hexagonal AlTi$_3$HfN$_3$ (P-6m2) | PET-OMAD-S (machine-learned potential) | volume per atom 11.7 A^3/atom
Bi5Sb3Se12 (Pm), +3.6% shear strain between [100] and [010] | MACE-MPA-0+D3(BJ) (machine-learned potential) | strain energy E$_s$ 2.741 meV per atom | shear component of the stress tensor 0.877 GPa
rhombohedral Al$_2$LuScO$_6$ (R3) | DFT (PBEsol) | conduction-band effective mass 3.11 m₀
Zn3SSe2 (I-4m2), -2% uniaxial strain along [001] | DFT (PBE) | calculated E$_g$ (direct) 1.569 eV
CsCl-type TlI (Pm-3m) | DFT (PBEsol) | calculated E$_g$ (direct) 1.767 eV [experiment: TlI (Cmcm): band gap = 2.8 eV]
HfZrGe2O8 (I-4m2) | SevenNet-0 (machine-learned potential) | polycrystalline shear modulus in the Voigt-Reuss-Hill approximation 79.58 GPa | Young's modulus E in the Hill approximation 209.9 GPa | elastic stiffness coefficient c$_{11}$ 337.8 GPa | elastic stiffness coefficient c$_{12}$ 82.70 GPa | elastic stiffness coefficient c$_{13}$ 126.9 GPa | elastic stiffness coefficient c$_{33}$ 403.3 GPa
HgZnTe2 (P3m1), +1.5% uniaxial strain along [0001], other dimensions held | DFT (PBE) (remark: without LO-TO splitting) | maximum zone-center phonon frequency (no LO-TO splitting) 168 cm^-1
CoNiCuSn (P21/m), +0.75% uniaxial strain along [001] | DFT (PBE) | net magnetic moment μ 0.32 Bohr magnetons per atom
cubic AlSb (F-43m), -4.5% (001) biaxial strain, out-of-plane dimension fixed | B3PW91 | calculated E$_g$ (direct) 3.534 eV [experiment: unstrained AlSb (F-43m): smallest direct gap = 2.3 eV (300 K)]
rhombohedral La$_2$NP (R-3m), biaxial ε$_∥$ = +1%, (0001) plane | PET-OMAD-S (machine-learned potential) | volume per atom 22.4 A^3/atom
fcc Nb | DFT (r2SCAN) | volume per atom 18.6 A^3/atom [experiment: Nb (Im-3m): volume = 18.56 Å³/atom (diffraction)]
CdHgSTe (P3m1), -1% biaxial strain in the (0001) plane | DFT (PBEsol) | volume per atom 29.3 A^3/atom
La2PbGeO6 (P4/mmm) | WC | volume per atom 14.5 A^3/atom
trigonal WSeTe (P-3m1) | PBE+D3(BJ) | volume per atom 22.0 A^3/atom
rhombohedral Tl$_2$Li$_4$CS (R-3m) | DFT (PBE) | formation enthalpy -0.01 eV per atom
rhombohedral AlBiO$_3$ (R3c), [0001] axis strained uniaxially by +1.2% | DFT (PBEsol) | conduction-band effective mass 0.40 m₀
orthorhombic NbLiO$_3$ (Amm2) | GW (G0W0 from PBEsol) | calculated E$_g$ (direct) 5.131 eV [experiment: NbLiO3 (R3c): smallest direct gap = 3.9 eV (single crystal, 298 K, direct transition)]
orthorhombic PdYKO$_3$ (Imm2) | PET-OMAD-S (machine-learned potential) (remark: without LO-TO splitting) | maximum zone-center phonon frequency (no LO-TO splitting) 626 cm^-1
ZrWTe8 (P422), +2.4% biaxial strain in the (001) plane | DFT (PBEsol) | lattice constant a 6.617 angstrom | c-axis length 6.802 angstrom | crystal density 7.225 g/cm3 | mean nearest-neighbour (NN) spacing 2.844 angstrom | shortest W nearest-neighbour distance 2.833 angstrom | longest W bond length in the first coordination shell 2.833 angstrom
CrAlB3 (Cm), -3% biaxial strain in the (001) plane | DFT (PBE) (remark: doubtful) | average DOS within approximately ±0.2 eV of the Fermi level 0.175 states/eV per atom
cubic HfO2 (Fm-3m) | DFT (r2SCAN) | calculated band gap 4.30 eV [experiment: HfO2 (phase not stated): band gap = 5.8 eV]
hexagonal MoSnSe$_4$ (P-6m2) | PBE+D3(BJ) (remark: without LO-TO splitting) | maximum zone-center phonon frequency (no LO-TO splitting) 315 cm^-1
HfPtS4 (P2/m), +1% biaxial strain in the (100) plane | PBE+D3(BJ) | calculated band gap 0.59 eV
InAl7N8 (P4/mmm), +1% biaxial strain in the (001) plane | DFT (PBEsol) | relative change in the (001) interplanar spacing -0.765 %
tetragonal NbHfSr$_2$O$_6$ (P4/mmm) | DFT (PBEsol) | volume per atom 13.4 A^3/atom
CaZnO2 (P3m1), -4.5% biaxial strain in the (11-20) plane | hybrid DFT (HSE06) | calculated E$_g$ (direct) 3.239 eV
orthorhombic SnNiTi$_2$ (Ama2) | DFT (PBE) | N(E$_F$) 0.906 states/eV per atom
Pb4SnS3Se2 (I4mm) | DFT (r2SCAN) | formation enthalpy -0.62 eV per atom
HfNbO4 (I41/amd), (100)-plane biaxial strain: +1.5% | DFT (PBE) | volume per atom 10.9 A^3/atom
CrB-type CaSi, under an applied pressure of 8 GPa | PET-OMat-S (machine-learned potential) (remark: without LO-TO splitting) | maximum zone-center phonon frequency (no LO-TO splitting) 438 cm^-1 [experiment: CaSi (Cmcm): highest zone-centre phonon = 355.9 cm⁻¹ (film, micro-Raman at room temperature)]
W2S3Se (P3m1) | GFN1-xTB (tight binding) | volume per atom 17.4 A^3/atom
cubic Co$_4$MoTi (F-43m) | SevenNet-l3i5 (machine-learned potential) | volume per atom 12.2 A^3/atom